Simulation summary

According to HSE06, with r2SCAN's spin-orbit correction, ZrS3 [P21/m] has a theoretical energy gap of the cell's light-absorbing material of 1.97 eV. In the lab, it shows an optical gap of 2.17 eV (monoclinic, single crystal, optical transmission). At the HSE06, without spin-orbit coupling level, MgBeSi2P4 [I-4] shows a theoretical energy gap of the cell's light-absorbing material of 1.96 eV. At the HSE06, with r2SCAN's spin-orbit correction level, Sb2TeSe2 [C2/m] shows a theoretical energy gap of the cell's light-absorbing material of 0.57 eV. According to HSE06, with r2SCAN's spin-orbit correction, TeSe2 [C2] has a theoretical energy gap of the cell's light-absorbing material of 1.08 eV. At the HSE06, with r2SCAN's spin-orbit correction level, irarsite (IrAsS) [P213] shows a theoretical energy gap of the cell's light-absorbing material of 2.37 eV. At the HSE06, with r2SCAN's spin-orbit correction level, Cu2ZnSiTe4 [I-4] (light: 520, lifetime: 1, gap: HSE06, bands: semilocal) shows a theoretical energy gap of the cell's light-absorbing material of 1.11 eV. Measurements on Cu2ZnSiTe4 (tetragonal, I-42m) find a band gap of 1.47 eV. According to HSE06, with r2SCAN's spin-orbit correction, YIn3S6 [R3] has a theoretical energy gap of the cell's light-absorbing material of 2.06 eV. According to HSE06, with r2SCAN's spin-orbit correction, sphalerite-type cadmium(II) telluride has a theoretical energy gap of the cell's light-absorbing material of 1.31 eV. As measured, CdTe (F-43m) has a band gap of 1.44 eV. According to HSE06, with r2SCAN's spin-orbit correction, Sc2Se2S [Fddd] (light: lamp, lifetime: 1, gap: HSE06, bands: semilocal) has a theoretical energy gap of the cell's light-absorbing material of 1.44 eV. At the HSE06, with r2SCAN's spin-orbit correction level, RuSi4P4 [P1] shows a theoretical energy gap of the cell's light-absorbing material of 2.21 eV. Measurements on RuSi4P4 (P1) find an optical gap of 1.9 eV (at an unstated temperature, by diffuse reflectance). According to HSE06, with r2SCAN's spin-orbit correction, SbSe2 [C2/m] has a theoretical energy gap of the cell's light-absorbing material of 1.11 eV. According to HSE06, with r2SCAN's spin-orbit correction, Ag2CdSnTe3S [P1] (light: lamp, lifetime: 1, gap: HSE06, bands: semilocal) has a theoretical energy gap of the cell's light-absorbing material of 0.77 eV.